Compound	Space group	System	Theory	Remark	Result	expt.
Mn-Ga compound Mn3Ga	P63/mmc	-	PBEsol+SOC	-	DOS near E_F (about ±0.2 eV) 1.504 states/eV per atom; largest local spin magnetic moment μ_spin 1.038 Bohr magnetons; largest absolute orbital contribution to an atom's magnetic moment 0.001 Bohr magnetons	Mn3Ga (I4/mmm): ordered moment = 3 μB (powder, for Mn, neutron diffraction)
rubidium lithium mercury selenide (RbLiHgSe2)	I-4m2	-	DFT (r2SCAN)	-	volume per atom 27.3 Å³/atom	-
Au2In2S3Te	C2	-	PET-OMat-S (machine-learned potential)	without LO-TO splitting	highest Γ-point phonon frequency 324 cm⁻¹	-
C8H8OS2	P-1	+1% (001) biaxial strain	r2SCAN+D3(BJ)	-	harmonic mean of the directional hole effective masses 4.249 m_0; E_strained − E_unstrained 0.086 meV per atom; direction-averaged in-plane stress σ_ip (positive for tension) 0.200 GPa	-
ordered SnSe0.25S0.75Te	Cm	-	rev-vdW-DF2	-	DOS near E_F (about ±0.4 eV) 0.349 states/eV per atom	-
zirconium molybdate (ZrMo2O8)	P-3m1	at p = 6 GPa	HSE06+BSE	-	exciton binding energy (lowest direct state) 0.776 eV; lowest optically allowed excitonic transition energy 3.733 eV; n(589 nm) with excitonic effects 2.374	-
K2MnGeF6	R-3	120° spiral magnetic order	AM05	-	net magnetization 0.00 μB/atom	-
scandium aluminum nitride (ScAl2N3)	Amm2	-	hybrid DFT (HSE06)	-	D_calc 3.549 g/cc; average nearest-neighbor distance 1.956 Å; a-axis length 4.298 Å; lattice parameter b 3.408 Å; lattice constant c 18.01 Å; mean bond length between the Sc site and its 5 nearest neighbours 2.084 Å	-